DFT results

Within PBE, InGaZnO4 [R3m] (+1% uniaxial strain along [11-20]) is found to have an electron band mass of 0.18 m₀. As measured, unstrained InGaZnO4 (R-3m) has an electron mass of 0.2 m_e (Seebeck coefficient against carrier density). Within rev-vdW-DF2, monoclinic Ag1 Cr1 P2 Se6 [C2] is found to have a volume of 23.2 Å³ per atom. Within PBE, α-MnTe ((0001)-plane biaxial strain: -2%) is found to have a crystallographic density Dx of 6.508 g cm⁻³ and a strain along the (0001) plane normal of 1.745 %. As measured, unstrained MnTe (α, NiAs type, P63/mmc) has a density of 6.14 g/cm³ (from older lattice constants, X-ray lattice constants). orthorhombic Mo1 Nb1 O5 [Amm2] (-1% [001] uniaxial strain) was studied in PBE, where its electronic DOS in a window of about ±0.2 eV centered on the Fermi energy equals 0.272 states/eV per atom, its near-EF spin polarization equals 6.93 % and its maximum atom-resolved spin moment equals 0.556 Bohr magnetons.